DFT results

## SnZn2Ti2 (space group Cmmm), on the lattice of Sc2Zn2Sn
r2SCAN+rVV10+SOC results
average DOS within approximately ±0.2 eV of the Fermi level: 0.734 states/eV per atom

## Mo2CaO4 (space group I41/amd), +2.4% uniaxial strain along [100]
hybrid DFT (HSE06) results
softest optical mode frequency at q = 0 (negative if unstable): -114.5 1/cm

## IrSc4 (space group P-1)
DFT (LDA) results
average DOS within approximately ±0.4 eV of the Fermi level: 1.163 states/eV per atom

## InAuPd4 (space group P-1)
hybrid DFT (HSE06) results
average DOS within approximately ±0.4 eV of the Fermi level: 0.323 states/eV per atom

## PbSr3Se4 (space group P4/mmm), -1% biaxial strain in the (001) plane
DFT-PBEsol results
atomic volume: 28.9 Å^3/atom

## ScZn2SbS5O (space group P1)
DFT-PBEsol results
longitudinal acoustic velocity (polycrystalline average): 5.375 km s⁻¹
polycrystalline shear wave velocity: 2.694 km s⁻¹
Debye temperature (elastic): 341.4 K

## m-hafnium dioxide
DFT (LDA) results
atomic volume: 11.1 Å^3/atom
measured: volume = 11.53 Å³/atom (diffraction)

## L12 trinickel aluminide, +3.6% biaxial strain in the (110) plane
PBEsol+DMFT results
largest long-lived d-shell local moment in the paramagnetic state: 0.170 μ_B
maximum instantaneous local moment of a d shell: 1.009 μ_B
mass enhancement factor: 1.732

## SiSe2F5 (space group C2/m), +0.75% shear strain between [100] and [010]
r2SCAN+D3(BJ) results
softest optical mode frequency at q = 0 (negative if unstable): 48.88 1/cm

## CaYGe2 (space group Amm2), on the lattice of CaYSi2
DFT-PBEsol results
intrinsic resistivity at 300 K: 33.4 μΩ cm

## SnInLiTe3Se (space group P1)
WC results
enthalpy of formation: -0.42 eV atom⁻¹

## GaAgSc (space group P-6m2), +1.5% uniaxial strain along [1-100], other dimensions held
PET-MAD-S 1.6 (machine-learned potential) results
E(ε) − E(0): 2.301 meV atom⁻¹
stress along the uniaxial loading direction (positive for tension): 2.611 GPa